Computed values

| crystal | space group | system | measured | functional | remark | result |
|---|---|---|---|---|---|---|
| Al₂Fe₃Mn | Cmmm | 6 GPa | - | PET-OMat-S (machine-learned potential) | - | V/N 11.1 A^3/atom |
| C₁₄H₁₂CoN₂O₁₀ | P1̄ | 8 GPa | - | SCAN | - | maximum atom-resolved spin moment 0.000 Bohr magnetons |
| C6H2F4O2 | P21/c | +1% biaxial strain in the (010) plane | - | r2SCAN+D3(BJ) | doubtful | hole effective mass (harmonic mean over directions) 7.940 m_e |
| ZnInAlSeTe3 | P1 | - | - | r²SCAN | - | hole effective mass (harmonic mean over directions) 0.302 m_e |
| SnCr | P2₁3 | - | - | MACE-MPA-0 (machine-learned potential) | not the ground state | V/N 18.5 A^3/atom |
| beta1-UK₂F₆ | - | - | volume 15.49 Å³/atom (diffraction) | SevenNet-0 (machine-learned potential) | - | V/N 16.1 A^3/atom |
| ordered Ga₀.₅Al₀.₅P₀.₇₅Sb₀.₂₅ | R3m | - | - | MS2 | - | V/N 22.3 A^3/atom |
| GaCo₃Ti₂ | R3̄m | - | - | MACE-MPA-0 (machine-learned potential) | - | lowest optical phonon frequency at Γ (imaginary shown as negative) 58.26 cm⁻¹ |
| Cs2GeCl5Br | I4mm | - | - | mBEEF | - | V/N 33.3 A^3/atom |
| SnSi₂O₆ | C222 | - | - | MACE-MPA-0 (machine-learned potential) | - | V/N 16.5 A^3/atom |
| SnCu₄Sc | F4̄3m | - | - | r²SCAN | - | lattice parameter along the a axis 7.051 angstrom; ρ 7.916 g/cc; mean NN distance 2.630 angstrom |
| Pb3SSeTe | Imm2 | - | - | r2SCANh | - | calculated band-gap energy 0.93 eV |
| CuCo₅ | P2/m | +3% biaxial strain parallel to (010), zero out-of-plane strain | - | PBEsol | doubtful | energy relative to the unstrained structure 27.89 meV per atom |
| TiIrCuIn | F-43m | on the lattice of ZrIrCuIn | - | SCAN | - | D(E) averaged from about 0.2 eV below to about 0.2 eV above EF 0.832 states/eV per atom; ⟨vF⟩ 3.035 10⁵ m/s |
| La₂C₂P₄ClF | Pm | - | - | PET-MAD-S 1.6 (machine-learned potential) | doubtful: it relaxed to a cell whose proportions differ from the given one's by over 8% | V/N 22.2 A^3/atom |
| Cu₈Ge | I4/mmm | - | - | PET-OMat-S (machine-learned potential) | - | lowest optical phonon frequency at Γ (imaginary shown as negative) 122.4 cm⁻¹ |
| ordered LiIn₀.₅Al₀.₅S₀.₅Se₁.₅ | P1 | - | - | r²SCAN | - | me* 0.32 m_e |
| Ta₃AlC₄ | C2/m | - | - | r²SCAN | - | ρ 11.89 g/cc; mean NN distance 2.183 angstrom; lattice parameter along the a axis 10.36 angstrom; unit cell dimension b 3.122 angstrom; c-axis length 5.418 angstrom; β (conventional cell) 99.76 deg |
| CrNaTe₂ | R3̄m | - | - | PET-OMat-S (machine-learned potential) | - | enthalpy of formation -0.36 eV per atom |
| ZnPtSr₂ | P2₁/m | - | - | r²SCAN | - | enthalpy of formation -0.64 eV per atom |
| α-O | C2/m | - | - | mTASK | - | maximum atom-resolved spin moment 0.850 Bohr magnetons |
| cubic NbKO₃ | - | under uniaxial strain of +1% in the [001] direction | unstrained NbKO3 (Amm2): refractive index 2.2912 (single crystal, at 600 nm) | r²SCAN | - | lowest photon energy hν with α ≥ 10 μm⁻¹ 2.788 eV; spectral reflectance at 589 nm 20.32 %; optical constant n at 589 nm 2.642; extinction coefficient k at 589 nm 0.000; optical constant n at 193 nm 1.570 |
| SnTi₂HfS₈ | P3m1 | 3 GPa | - | HSE06+D3 | - | me* 0.84 m_e |
| USn | R-3m | +2.4% uniaxial strain along [0001] | - | PBEsol | - | V/N 23.0 A^3/atom |
| Co₅Zr₄Mg | P4/mmm | - | - | MS1 | doubtful | V/N 16.3 A^3/atom |
| rutile MnO₂ | - | +1.5% biaxial strain parallel to (001), zero out-of-plane strain | unstrained MnO2 (rutile, P42/mnm): ordered moment 2.34 μB (for Mn, neutron scattering) | PBEsol | - | D(E) averaged from about 0.2 eV below to about 0.2 eV above EF 0.246 states/eV per atom; maximum atom-resolved spin moment 2.169 Bohr magnetons; energy relative to the unstrained structure 6.803 meV per atom; half-trace of the in-plane stress tensor (compression negative) 7.777 GPa |
| ordered Ta₀.₅Nb₀.₅Au₄Ag | P4/mmm | - | - | r²SCAN | - | D(E) averaged from about 0.4 eV below to about 0.4 eV above EF 0.438 states/eV per atom |
| Ag₂NiPd₉ | P4/mmm | -3% biaxial strain parallel to (001), zero out-of-plane strain | - | r²SCAN | doubtful | energy relative to the unstrained structure 33.71 meV per atom; half-trace of the in-plane stress tensor (compression negative) -13.02 GPa |
| LaPS | Pnma | under uniaxial strain of -1.5% in the [100] direction | - | PET-MAD-S 1.6 (machine-learned potential) | - | energy relative to the unstrained structure 1.896 meV per atom; stress along the uniaxial loading direction (positive for tension) -1.725 GPa |
| TiInTe₂ | P4/mmm | - | - | r²SCAN | - | D(E) averaged from about 0.2 eV below to about 0.2 eV above EF 0.463 states/eV per atom; ⟨vF⟩ 5.473 10⁵ m/s; spin polarisation near the Fermi level 46.97 %; maximum atom-resolved spin moment 1.614 Bohr magnetons |
| Zn₆TiY₅ | Immm | - | - | HSE06 | doubtful: it includes the strain energy of another functional's geometry | enthalpy of formation -0.30 eV per atom |
| Ga₂Co₂Ca | I4/mmm | - | - | r²SCAN | - | enthalpy of formation -0.19 eV per atom |